{"formula": "orthorhombic BrHfN", "sg": "#59", "xc": "r²SCAN+D3(BJ)", "cell volume per atom [Å³/atom]": 21.1, "expt.": "volume = 21.12 Å³/atom (diffraction)"}
{"formula": "monoclinic Ca2N4SnZr", "sg": "#10", "case": "at a pressure of 6 GPa", "xc": "HSE12s", "remark": "without LO-TO splitting", "ω_max(Γ) [cm^-1]": 674}
{"formula": "Pb2Bi2STe4", "sg": "R3m", "xc": "rVV10", "lowest zone-center optical phonon frequency (negative if imaginary) [cm^-1]": 17.77}
{"formula": "orthorhombic CTi2", "sg": "#60", "xc": "DFT (PBEsol)", "theoretical bandgap [eV]": 0.00}
{"formula": "Sn2Ge3", "sg": "C2/m", "xc": "SevenNet-0 (machine-learned potential)", "maximum zone-centre vibrational frequency of the computational cell [cm^-1]": 209.6}
{"formula": "TiAg3", "sg": "P63/mmc", "case": "+1% biaxial strain in the (0001) plane", "xc": "EAM (force field)", "cell volume per atom [Å³/atom]": 17.6}
{"formula": "cubic O8Sr6Zr", "sg": "#225", "case": "at a pressure of 2 GPa", "xc": "DD-RSH-CAM", "theoretical bandgap [eV]": 6.85}
{"formula": "HfMo3SSe5Te2", "sg": "Pm", "xc": "rVV10", "DOS near E_F (about ±0.4 eV) [states/eV per atom]": 0.376, "ΔH_mix relative to Mo4SSe5Te2 (Pm) and Hf4SSe5Te2 (Pm) [meV per atom]": 42.04}
{"formula": "rhombohedral CGe2Sn", "sg": "#160", "case": "ε_biax = -2% in the (0001) plane", "xc": "DFT (PBEsol)", "remark": "doubtful", "ρ(300 K) [μΩ cm]": 78.4}
{"formula": "CuPdSn8", "sg": "C222", "xc": "SevenNet-l3i5 (machine-learned potential)", "bulk modulus B_0 [GPa]": 50}
{"formula": "trigonal AuInSb", "sg": "#156", "xc": "DFT (LDA)", "DOS near E_F (about ±0.2 eV) [states/eV per atom]": 0.497, "average Fermi velocity [10⁵ m/s]": 10.30}
{"formula": "SrRhZn", "sg": "Imma", "xc": "PET-OMat-S (machine-learned potential)", "isotropic shear modulus μ (Hill approximation) [GPa]": 26.00, "modulus of elasticity (Hill average) [GPa]": 68.99, "Voigt-Reuss-Hill Poisson ratio ν_VRH": 0.326, "speed of sound (longitudinal, polycrystalline) [km s⁻¹]": 3.810, "transverse wave speed c_T in a polycrystalline solid [km s⁻¹]": 1.934, "Debye temperature derived from elastic moduli [K]": 236.3}
{"formula": "CoRuAu2", "sg": "I-4m2", "xc": "DFT (r2SCAN)", "DOS near E_F (about ±0.2 eV) [states/eV per atom]": 0.633, "average Fermi velocity [10⁵ m/s]": 3.734, "degree of spin polarisation around E_F [%]": -61.24, "maximum local spin moment [μB]": 2.205}
{"formula": "orthorhombic BaO4Sr", "sg": "#65", "xc": "DFT (PBEsol)", "cell volume per atom [Å³/atom]": 15.0}
{"formula": "orthorhombic MoW3", "sg": "#71", "case": "keeping the TaW3 lattice", "xc": "WC", "DOS near E_F (about ±0.2 eV) [states/eV per atom]": 0.504, "average Fermi velocity [10⁵ m/s]": 6.964}
{"formula": "Ti2CuB2", "sg": "P4/mbm", "xc": "TPSS", "formation energy from the elements [eV per atom]": -0.60}
{"formula": "trigonal F6InNaZr", "sg": "#149", "xc": "DFT (PBEsol)", "electron band mass [m_e]": 0.91}
{"formula": "orthorhombic O8Ta2TiV", "sg": "#44", "xc": "DFT (PBEsol)", "magnetic moment per atom [μ_B/atom]": 0.25}
{"formula": "rhombohedral N3Na", "sg": "#166", "case": "R-3m symmetry prior to optimization", "xc": "WC", "formation energy from the elements [eV per atom]": -0.13, "expt.": "formation enthalpy = 21.25 kJ/mol (298 K)"}
{"formula": "Y2NiZnSi2", "sg": "Pmm2", "xc": "DFT (PBEsol)", "DOS near E_F (about ±0.2 eV) [states/eV per atom]": 0.644, "isotropic shear modulus μ (Hill approximation) [GPa]": 53.38, "modulus of elasticity (Hill average) [GPa]": 135.8, "intraband plasma frequency ω_p (isotropic average) [eV]": 3.726, "⟨ρλ⟩ (orientational average) [10⁻¹⁶ Ω m²]": 15.26, "Voigt-Reuss-Hill Poisson ratio ν_VRH": 0.272}
{"formula": "orthorhombic AlCSc3", "sg": "#65", "case": "keeping the Sc3AlO lattice", "xc": "DFT (r2SCAN)", "theoretical bandgap [eV]": 0.00}
{"formula": "monoclinic Bi2S5Sr2", "sg": "#12", "xc": "AM05", "electron band mass [m_e]": 0.34}
{"formula": "rhombohedral CsSSeY", "sg": "#160", "xc": "DD-RSH-CAM", "theoretical bandgap [eV]": 3.41}
{"formula": "monoclinic BaO6Sr2Zn3", "sg": "#5", "case": "at a pressure of 4.5 GPa", "xc": "BEEF-vdW", "cell volume per atom [Å³/atom]": 15.8}
{"formula": "orthorhombic GaNb", "sg": "#63", "case": "ε_biax = -1% in the (010) plane", "xc": "SevenNet-0 (machine-learned potential)", "cell volume per atom [Å³/atom]": 16.6}
{"formula": "BeZnS2", "sg": "P-4m2", "xc": "DFT (PBEsol)", "theoretical direct gap E_g,dir [eV]": 3.051}
{"formula": "hexagonal Hg3Ni2Zr", "sg": "#191", "xc": "hybrid DFT (HSE06)", "cell volume per atom [Å³/atom]": 18.4}
{"formula": "monoclinic Ca5La4Mg", "sg": "#10", "xc": "DFT (PBEsol)", "cell volume per atom [Å³/atom]": 36.0}
{"formula": "tetragonal AlHf2", "sg": "#139", "xc": "hybrid DFT (HSE06)", "theoretical bandgap [eV]": 0.00}
{"formula": "Cd7S2Te5", "sg": "R3m", "xc": "hybrid DFT (HSE06)", "theoretical direct gap E_g,dir [eV]": 0.970}
{"formula": "monoclinic Mg3STe2", "sg": "#8", "xc": "rVV10", "mean interatomic distance between tellurium and its 4 nearest neighbouring atoms [Å]": 2.834, "mean interatomic distance between sulfur and its 4 nearest neighbouring atoms [Å]": 2.522}
{"formula": "orthorhombic MoTa2", "sg": "#69", "xc": "DFT (PBEsol)", "remark": "without LO-TO splitting", "ω_max(Γ) [cm^-1]": 201}